Calculations on the (1 0 0) CaCu surface (space group P2₁/m, #11) (CaCu-terminated, with CaCu beneath) with r2SCAN yield a work function of 2.71 eV.

With r²SCAN+rVV10, we obtain for the (1 0 0) La₃Ge₃Cl₂ surface (space group C2/m, #12) (Cl-terminated, with Cl and La beneath) a work function of 4.42 eV.

As measured, TiPt3 (Pm-3m) has a work function of 5.02 eV (single crystal, (111) face, ultraviolet photoelectron spectroscopy). Calculations on the (1 1 0) L12 TiPt₃ surface (space group Pm3̄m, #221) (terminated by 2 Pt, with TiPt beneath) with r2SCAN yield a work function of 4.99 eV.

Calculations on the (110) surface of Sc6In2O (space group Fm-3m) (ending in Sc2In2O over 4 Sc) with r2SCAN yield a work function of 3.51 eV.

With r2SCAN, we obtain for the (0001) Sc₉Mg₃O₂ surface (space group P3̄m1, #164) (Sc₃Mg-terminated, with O beneath) a work function of 3.92 eV.

Calculations on the (1 1 1) Ni₈N surface (space group Fm3̄m, #225) (N-terminated, with 4 Ni beneath) with r2SCAN yield a work function of 5.50 eV.

With r2SCAN, we obtain for the (2 1 1) In₃SeS₃ surface (space group I4̄3m, #217) (In₂S₂-terminated, with In₃SeS₃ beneath) a work function of 4.29 eV.

Calculations on the (1 0 3) Mn₃Ge₅ surface (space group P4̄n2, #118) (terminated by half a layer of Ge, with Ge and Ge beneath) with r2SCAN yield a work function of 4.62 eV.